{"compound": "La3MgCo8", "space_group": "P3m1", "method": "r²SCAN", "volume [Å³ per atom]": 16.3}
{"compound": "YNi2Si2", "space_group": "I4/mmm", "method": "r²SCAN", "volume [Å³ per atom]": 14.8, "expt.": "volume 14.97 Å³/atom (diffraction)"}
{"compound": "CaTbInBr6", "space_group": "P-31c", "method": "r2SCAN+rVV10", "volume [Å³ per atom]": 35.4}
{"compound": "Hg11Ga4As4Br16", "space_group": "C2/m", "method": "r2SCAN+rVV10", "volume [Å³ per atom]": 31.9, "expt.": "volume 31.84 Å³/atom (diffraction)"}
{"compound": "TaRuPd2", "space_group": "P4/mmm", "method": "r²SCAN", "volume [Å³ per atom]": 14.9}
{"compound": "CaEu4F10", "space_group": "Immm", "method": "r²SCAN", "volume [Å³ per atom]": 15.7}
{"compound": "LaPd2H3", "space_group": "Cc", "method": "r²SCAN", "volume [Å³ per atom]": 13.2}
{"compound": "Ag4GeSb3Te8", "space_group": "R-3m", "method": "r2SCAN+rVV10", "volume [Å³ per atom]": 27.0}
{"compound": "Co5Ni6Pd", "space_group": "Cmmm", "method": "r²SCAN", "volume [Å³ per atom]": 11.0}
{"compound": "La2Y3Mg2", "space_group": "Cmmm", "method": "r²SCAN", "volume [Å³ per atom]": 31.6}
{"compound": "sodium bromate", "space_group": "P213", "method": "r²SCAN", "volume [Å³ per atom]": 14.8, "expt.": "volume 15.09 Å³/atom (diffraction)"}
{"compound": "RuV3S6", "space_group": "P-1", "method": "r²SCAN", "volume [Å³ per atom]": 16.4}